Simulation summary

| formula | symmetry | functional | volume [A^3/atom] | observed |
|---|---|---|---|---|
| AlMgY3 | Cmcm, No. 63 | r²SCAN | 27.0 | - |
| D022 Al3Nb | I4/mmm, No. 139 | r²SCAN | 15.7 | - |
| chalcopyrite AgInSe2 | - | r²SCAN+rVV10 | 27.6 | volume 27.27 Å³/atom (diffraction) |
| LiNi2H3P4O14 | Cc | r²SCAN+U | 10.8 | - |
| Cl2NTb2 | P-3m1, No. 164 | r²SCAN+D4 | 20.8 | - |
| CMgN2 | R-3m, No. 166 | rev-vdW-DF2 | 11.0 | - |
| Cu2La3Sn7 | Cmmm, No. 65 | r²SCAN | 25.6 | - |
| K2PdTe2 | Immm, No. 71 | r²SCAN | 32.8 | - |
| Li2Ti6O13 | C2/m | r²SCAN | 12.4 | volume 12.32 Å³/atom (diffraction) |
| Bi3AsTe6 | R3m | optB86b-vdW | 32.9 | - |
| O3SrZn2 | Cmc2_1, No. 36 | r²SCAN0 | 14.0 | - |
| Ge2HfZr2 | P4/mbm, No. 127 | r²SCAN | 19.3 | - |
| Sc3Sn7 | Cmmm, No. 65 | r²SCAN | 23.9 | - |
| LuPtAl | Pnma | r²SCAN | 18.7 | - |
| CuRbTe3 | C2/c, No. 15 | HSE | 35.3 | - |
| In12La4Pt | Im-3m, No. 229 | r²SCAN | 26.0 | - |
| PrBi2O4Br | P4/mmm | r²SCAN+rVV10 | 18.0 | volume 17.89 Å³/atom (diffraction) |
| tolovkite (IrSSb) | - | r²SCAN+D4 | 18.5 | IrSSb (Pca21): volume 18.23 Å³/atom (diffraction) |
| pseudobrookite CoO5Ti2 | - | r²SCAN+U | 11.5 | - |
| LaTcSi | P4/nmm | r²SCAN | 21.9 | - |
| Ba2HfIrO6 | Fm-3m | r²SCAN | 13.7 | - |
| Au2Bi2Ca3 | Cmmm, No. 65 | r²SCAN | 26.9 | - |
| AgSbSiO5 | Pnna | r²SCAN0 | 13.3 | - |
| V5InC2 | Immm | r²SCAN | 12.0 | - |